Compound & Symmetry & Functional & ΔE$_{f}$ [eV per atom] & measured \\
\hline
NbTcTi & P3m1, #156 & r²SCAN & -0.3 & - \\
O$_{2}$Te & I4$_{1}$/a, #88 & GGA-PBEsol & -1.0 & O2Te (P43212): formation enthalpy = -322.7 kJ/mol (298.15 K) \\
Al$_{8}$LaO$_{24}$Sr$_{3}$Th$_{4}$ & R32, #155 & r²SCAN+U & -3.6 & - \\
AlNaO$_{4}$Si & I$\bar{4}$, #82 & r²SCAN & -3.0 & AlNaO4Si (nepheline, P63): formation enthalpy = -2092.8 kJ/mol, or -3.0986 eV/atom (298 K) \\
Be$_{2}$CuGdHg$_{16}$Se$_{20}$ & P$\bar{4}$, #81 & r²SCAN+rVV10 & -0.4 & - \\
Sc4Rh3Sn & R-3m & r²SCAN & -0.9 & - \\
C$_{6}$Hf$_{6}$Sn$_{4}$Ta$_{3}$ & P6$_{3}$/mmc, #194 & r²SCAN & -0.7 & - \\
KPt$_{2}$Y & Pmmn, #59 & r²SCAN & -0.8 & - \\
Ca$_{12}$HgO$_{13}$ & I4/m, #87 & r²SCAN & -3.0 & - \\
9R-CSi & R3m, #160 & HSE06+D3 & -0.4 & CSi (phase not stated): formation enthalpy = -65.3 kJ/mol (298 K, marked uncertain) \\
tetragonal SnPd₂Tb₂ & P4/mbm, tetragonal & r²SCAN & -1.0 & - \\
Y2Si2O7 & C2/c & r²SCAN+rVV10 & -3.5 & - \\
Ga$_{2}$GePt$_{3}$Si$_{3}$ & Imm2, #44 & r²SCAN & -0.5 & - \\
O$_{56}$Sc$_{15}$Si$_{15}$SnY & R$\bar{3}$c, #167 & r²SCAN & -3.3 & - \\
HgMo$_{2}$Te$_{4}$ & P$\bar{3}$m1, #164 & HSE06+D3 & -0.3 & - \\
Li2La3C & I4/mmm & r²SCAN & 0.1 & - \\
Ba$_{2}$FeS$_{4}$ & P$\bar{1}$, #2 & r²SCAN+rVV10 & -1.7 & - \\
Al$_{2}$Mg$_{3}$N$_{8}$Si$_{3}$ & P2$_{1}$, #4 & r²SCAN+rVV10 & -1.4 & - \\
B$_{8}$Hf$_{4}$PbTa$_{2}$Tl & P3m1, #156 & r²SCAN & -0.7 & - \\
TaMoSbTe3 & Pmn21 & r²SCAN+D4 & -0.2 & - \\
CsScTeSe & P-3m1 & r²SCAN+rVV10 & -1.7 & - \\
CrO$_{9}$V$_{3}$ & P6$_{3}$/mmc, #194 & r²SCAN & -2.5 & - \\
GdMg11Si12O36 & Pmm2 & r²SCAN0 & -2.8 & - \\
Hg4Zn3BeSe8 & P1 & r²SCAN+rVV10 & -0.5 & - \\
Ni$_{5}$Pa & P6/mmm, #191 & r²SCAN & -0.4 & - \\
B$_{8}$Mo$_{4}$PtTi$_{3}$ & Pmmm, #47 & r²SCAN & -0.8 & - \\
Bi$_{4}$Ca$_{3}$Cr$_{2}$O$_{19}$ & R$\bar{3}$, #148 & r²SCAN+rVV10 & -1.8 & - \\
As$_{3}$Ga$_{3}$HgSe$_{2}$Zn & Cm, #8 & r²SCAN+rVV10 & -0.5 & - \\
Pt2GeSi & P21/m & GGA-PBEsol & -0.6 & - \\
STa & P4/nmm, #129 & r²SCAN+rVV10 & -0.8 & - \\
Fe$_{2}$O$_{3}$ & C2/m, #12 & r²SCAN & -1.6 & Fe2O3 (R-3c): formation enthalpy = -824.2 kJ/mol \\
Pb2PoO6 & P-31m & r²SCAN & -0.9 & - \\